Computed values

Compound & Space group & Case & Method & Remark & Result & observed \\
\hline
Ga5P3As2 & R3m & (11-20) surface, 7.9 Å film & HSE03 & - & calculated smallest direct gap 2.181 eV & GaP0.6As0.4 (alloy, F-43m): smallest direct gap 2.16 eV (polycrystal, 1e+17 carriers per cm³, 300 K, electroreflectance) \\
WMoO$_4$ & No. 65 & (010) surface, 7.0 Å thick layer & PBE & - & density of states within about 0.2 eV of the Fermi level 0.414 states/eV per atom & - \\
Hf$_2$Zr$_2$CN$_3$ & No. 12 & - & PBE & - & density of states within about 0.4 eV of the Fermi level 0.284 states/eV per atom & - \\
Pb2Si4C3Ge3 & Cm & - & PBEsol+D3(BJ) & - & calculated band gap 0.0 eV & - \\
NaCl & - & (001) surface, 11.2 Å thick layer & HSE06@PBE & - & calculated smallest direct gap 6.370 eV & bulk NaCl (Fm-3m): band gap 8.6 eV (298 K) \\
ZnHgIn$_4$S$_8$ & No. 216 & - & PET-OMAD-S (machine-learned potential) & - & bulk modulus 71 GPa & - \\
SrPtIn2 & Cmcm & (001) surface, 4.0 Å film & PBEsol & doubtful: it includes the strain energy of another functional's geometry & surface energy 1.1 J/m2 & - \\
Ba$_2$CuO$_3$ & No. 71 & (100) surface, 7.6 Å thick layer & PBEsol & - & calculated band gap 0.0 eV & - \\
TaNbC2 & R-3m & - & PBEsol & - & lattice constant a 3.143 Å; lattice constant c 15.40 Å & - \\
2H beta-GaSe & - & atomically thin sheet, layer count 4 & r²SCAN+D3(BJ) & - & ionization potential 5.5 eV & GaSe (P-6m2): ionisation energy 5.4 eV (ultraviolet photoemission in ultrahigh vacuum) \\
In$_4$AlGaAs$_6$ & No. 8 & (010) surface, 6.3 Å thick layer & PBEsol & - & surface energy 0.6 J/m2 & - \\
GeSi$_3$C$_3$Sn & No. 156 & V$_{Si}^{0}$ (next to 3 C), 32-atom host supercell, chemical potentials taken from the elemental phases & LDA & doubtful: it includes the strain energy of another functional's geometry & formation energy -0.6 eV & - \\